| crystal | symmetry | case | method | electron affinity (EA) [eV] | measured |
|---|---|---|---|---|---|
| Mg5CoO6 | C2/m | (131) surface, ending in Mg5CoO6 over Mg5CoO6, from the bulk band edges | hybrid DFT (HSE06) | 0.6 | - |
| HfLa2O5 | Pnma, #62 | (101) facet, a half layer of O termination above Hf, from the bulk band edges | hybrid DFT (HSE06) | 1.0 | - |
| Mg3TeSe2 | Cc, #9 | (33-1) facet, Mg termination above Mg2TeSe2, from the bulk band edges | r2SCAN+rVV10 | 3.2 | - |
| NH4BPO4F | P213 | (110) surface, ending in H over H, half a plane of N2O2, 3 H and NH2BPO2F, from the bulk band edges | hybrid DFT (HSE06) | 1.0 | - |
| Li3Cs2I5 | C2/m, #12 | (31-1) facet, Li termination above Cs, from the bulk band edges | hybrid DFT (HSE06) | 1.0 | - |
| RuMg2LiH7 | P6_3/mmc, #194 | (0001) facet, LiH termination above 3 H, from the bulk band edges | DFT (r2SCAN) | 1.4 | - |
| Pd2BaO3 | I4_1/amd, #141 | (110) facet, a half layer of Pd termination above BaO3, from the bulk band edges | DFT (r2SCAN) | 3.4 | - |
| β-SnSe | - | (111) facet, SnSe termination above SnSe, from the bulk band edges | r2SCAN+rVV10 | 4.3 | SnSe (orthorhombic (GeS-type, Pnma)): electron affinity 4.03 eV ((100) face, photoemission plus optical absorption) |
| W3Sc2O12 | Pbcn, #60 | (010) facet, 4 O termination above W and 2 W, from the bulk band edges | hybrid DFT (HSE06) | 5.2 | - |
| IrBi6O12 | R-3, #148 | (10-11) facet, a half layer of BiO termination above a half layer of O, a half layer of O, a half layer of BiO and BiO, from the bulk band edges | hybrid DFT (HSE06) | 4.3 | - |
| BaPO3F | P2_1/c, #14 | (110) facet, F termination above O and O, from the bulk band edges | DFT (r2SCAN) | 0.9 | - |
| zinkosite (ZnSO4) | - | (110) facet, O termination above O and O, from the bulk band edges | hybrid DFT (HSE06) | 2.7 | - |
| Sr5CaO6 | C2/m | (131) surface, ending in Sr5CaO6 over Sr5CaO6, from the bulk band edges | DFT (r2SCAN) | 0.2 | - |
| Nb2Li6O7 | P-1, #2 | (1-20) facet, Li termination above Li4Nb2O7, from the bulk band edges | DFT (r2SCAN) | 2.0 | - |
| KGeON | Pca2_1, #29 | (010) facet, K termination above O, from the bulk band edges | DFT (r2SCAN) | -0.3 | - |
| SrCa3F8 | Pm-3m | (110) surface, ending in SrCaF4 over Ca2F4, from the bulk band edges | hybrid DFT (HSE06) | -0.8 | - |
| GeSb4S7 | P2_1/m, #11 | (001) facet, S termination above Sb, from the bulk band edges | r2SCAN+rVV10 | 4.3 | - |
| Ga3ScN4 | Cm, #8 | (010) facet, Ga3ScN4 termination above Ga3ScN4, from the bulk band edges | DFT (r2SCAN) | 2.7 | - |
| Bi2ZnK4 | C222_1, #20 | (110) facet, a half layer of K termination above K, from the bulk band edges | hybrid DFT (HSE06) | 1.7 | - |
| SbS2 | C2/m, #12 | (001) facet, S termination above Sb, from the bulk band edges | r2SCAN+rVV10 | 3.9 | - |
| CoMgBaF6 | C2/c, #15 | (111) facet, F termination above F and Co, from the bulk band edges | hybrid DFT (HSE06) | 1.5 | - |
| Zn7MgO8 | P3m1, #156 | (11-20) facet, Zn4O4 termination above MgZn3O4, from the bulk band edges | hybrid DFT (HSE06) | 4.3 | - |
| C12H12Br3N2Sb | P-1, #2 | (-111) facet, H (out of CH2) termination above H, a half layer of H, a half layer of H, CH (out of CH2) and C, from the bulk band edges | hybrid DFT (HSE06) | 2.4 | - |
| Sn4CaSr3O12 | Pm, #6 | (010) facet, 2 O termination above 2 Sn, from the bulk band edges | hybrid DFT (HSE06) | 3.3 | - |